Computed values

1. CuNb [No. 166]: DFT (PBE) volume 15 Å³/atom
2. EuGe$_2$ [No. 191]: DFT-LDA volume 21 Å³/atom
3. Zr$_3$HfO$_8$ [No. 25], +1% biaxial strain parallel to (100): PET-OMat-S (machine-learned potential) volume 12 Å³/atom
4. PdPtSi$_2$ [No. 6]: PET-OMat-S (machine-learned potential) volume 15 Å³/atom
5. bct Sn [No. 139], -1.2% biaxial strain parallel to (110): r2SCAN meta-GGA volume 27 Å³/atom; vs observed: unstrained Sn (I4/mmm): volume 29.51 Å³/atom (diffraction)
6. Li3V3S5Se [Cm], -1.5% biaxial strain in the (001) plane: DFT (PBEsol) volume 15 Å³/atom
7. PdPtSbSn [P3m1]: DFT (PBEsol) volume 20 Å³/atom
8. GeSi7C8 [P3m1], +1% uniaxial strain along [0001]: rVV10 volume 11 Å³/atom
9. Al$_2$GaInO$_6$ [No. 146], +0.8% biaxial strain parallel to (0001): DFT (PBE) volume 10 Å³/atom
10. In6AlP7 [R3m]: revPBE+D3(BJ) volume 24 Å³/atom
11. GdLiOS [No. 129]: MACE-MPA-0 (machine-learned potential) volume 16 Å³/atom
12. NiFe$_5$O$_8$ [No. 216]: DFT (PBE) volume 10 Å³/atom